First-principles data

- HfZr2Co3Zn3In3 (Imm2, #44), ε_biax = +0.5% in the (001) plane: DFT-PBEsol average volume per atom 15.8 Å^3/atom
- wurtzite GaP, ε_biax = -1.5% in the (10-10) plane: optB88-vdW average volume per atom 20.3 Å^3/atom; vs measured: unstrained GaP (F-43m): volume 20.24 Å³/atom (diffraction)
- Al3Bi2SbO6 (C2/m, #12): DFT-PBEsol average volume per atom 13.4 Å^3/atom
- La2CF2 (P-3m1, #164): PET-MAD-S 1.6 (machine-learned potential) average volume per atom 18.1 Å^3/atom
- NaFeO6Cl (P312, #149): DFT-HSE06 average volume per atom 10.8 Å^3/atom
- NbVW (P-3m1): DFT-HSE06 average volume per atom 15.5 Å^3/atom
- Mg2Si2PSb2As (C2, #5): DFT-PBEsol average volume per atom 25.6 Å^3/atom
- CdZn3S3Te (P3m1), -1.5% uniaxial strain along [1-100]: Stillinger-Weber (force field) average volume per atom 23.2 Å^3/atom
- Hf3Se2 (I4/mmm, #139): rVV10 average volume per atom 22.0 Å^3/atom
- Sn2CuIn (P4/mmm, #123): DFT-PBEsol average volume per atom 22.2 Å^3/atom
- Cd2Be2S3Se (Amm2): DFT-PBEsol average volume per atom 19.6 Å^3/atom
- Ca2BN2Br (R-3m, #166): DFT (LDA) average volume per atom 17.4 Å^3/atom
- NiAlGe (F-43m): HSEsol average volume per atom 14.2 Å^3/atom
- L12 TiPd3: DFT-PBEsol average volume per atom 14.5 Å^3/atom; vs measured: volume 13.94 Å³/atom (diffraction)
- Sc3In3AlN7 (R3m): MACE-MPA-0 (machine-learned potential) average volume per atom 11.7 Å^3/atom
- CrAuTe4 (P2/m, #10): DFT-r2SCAN (remark: not the ground state) average volume per atom 28.7 Å^3/atom
- Na3ReO4 (I-42m, #121): DFT-PBEsol average volume per atom 14.2 Å^3/atom
- BeZn3Te4 (P-43m), -1.5% biaxial strain in the (001) plane: DFT-r2SCAN average volume per atom 26.6 Å^3/atom
- C2F4 (P21/c, #14), at 2 gigapascals: rVV10 average volume per atom 11.0 Å^3/atom
- InGaN2 (R-3m), -0.8% biaxial strain in the (10-10) plane: GFN1-xTB (tight binding) average volume per atom 12.5 Å^3/atom
- YScPt (P4/nmm, #129): DFT-HSE06 average volume per atom 23.4 Å^3/atom
- Ca2Ag3Au3Ga4 (Imm2, #44): DFT-r2SCAN average volume per atom 19.5 Å^3/atom
- SrAu (R-3m, #166): PBEsol+D3(BJ) (remark: doubtful: it relaxed to a cell whose proportions differ from the given one's by over 8%) average volume per atom 31.9 Å^3/atom; vs measured: SrAu (P21/m): volume 29.10 Å³/atom (diffraction)
- MoIrGe (Imma, #74): MACE-MPA-0 (machine-learned potential) average volume per atom 14.8 Å^3/atom